Calculated properties

| Compound | Space group | System | experiment | Method | Remark | Result |
|---|---|---|---|---|---|---|
| Mg4MnCd3S4Te4 | Cm | +4.5% uniaxial strain along [010] | - | TASK | - | max. atomic spin moment m_s 4.556 μ_B |
| C4NbW2Zr | P2/m | - | - | HSE06 hybrid DFT | - | density of states N(E) averaged over approximately E_F ± 0.2 eV 0.277 states/eV per atom |
| CoCu2Ni3 | P-3m1 | - | - | r2SCAN meta-GGA | - | lattice constant a 4.955 angstrom; cell length c 6.144 angstrom; volumetric mass density 9.204 g cm⁻³; mean nearest-neighbour distance 2.447 angstrom |
| S2SeTe3Zn6 | P3m1 | - | - | PET-OMat-S (machine-learned potential) | - | frequency of the lowest Γ-point optical mode (negative values denote imaginary frequencies) 26.38 cm^-1 |
| ZrTaNb | P3m1 | -2.4% biaxial strain in the (0001) plane | - | DFT (PBEsol) | - | density of states N(E) averaged over approximately E_F ± 0.2 eV 1.277 states/eV per atom; Fermi-surface average of v_F 3.138 10⁵ m/s; strain energy 14.93 meV/atom; mean in-plane stress (negative in compression) -5.181 GPa |
| potassium cyanide | R3m | external pressure of 20 GPa | - | DFT-LDA | - | mean atomic volume 12.2 Å^3/atom |
| Rb4O8ICl3 | Imm2 | -1% uniaxial strain along [010] | - | DFT (PBEsol) | - | conduction-band effective mass 0.86 m0 |
| Ba2SrCu3As3 | R32 | R32 order with 42% unlike pairs | - | optB88-vdW | doubtful: it includes the strain energy of another functional's geometry | E − E(R32 order, 67% unlike pairs) -4.207 meV/atom |
| Pt2Sn5 | R-3m | - | - | PET-OMAD-S (machine-learned potential) | - | enthalpy of formation -0.36 eV/atom |
| BiNb2Ni | P2_1/m | - | - | DFT (PBEsol) | - | mean atomic volume 17.9 Å^3/atom |
| C6FeP6Sn2 | P-31m | - | - | DFT-LDA | doubtful: it includes the strain energy of another functional's geometry | enthalpy of formation 1.16 eV/atom |
| AlPd6Sb | Amm2 | - | - | optB88-vdW | doubtful: it includes the strain energy of another functional's geometry | ΔE vs. P4/mmm order 5.016 meV/atom |
| palladium monogermanide | P6_3/mmc | - | - | optB88-vdW | - | bulk modulus B 111 GPa |
| GaMg2Pd2 | Immm | - | - | PET-OMat-S (machine-learned potential) | - | G_VRH 25.57 GPa; Hill-averaged Young's modulus 69.45 GPa; Poisson's ratio ν_H in the Hill approximation 0.358; longitudinal sound speed in the polycrystalline material 4.331 km s⁻¹; S-wave velocity of the polycrystalline material 2.038 km s⁻¹; Debye temperature from elastic constants 261.2 K |
| CsFeSb | P4/nmm | - | - | DFT-LDA | doubtful: it includes the strain energy of another functional's geometry | enthalpy of formation -0.06 eV/atom |
| stannic sulfide | P6_3/mmc | - | SnS2 (P-3m1): band gap = 2.34 eV (indirect absorption edge at 5-300 K) | MS-PBEl | - | computed VBM–CBM gap 0.48 eV |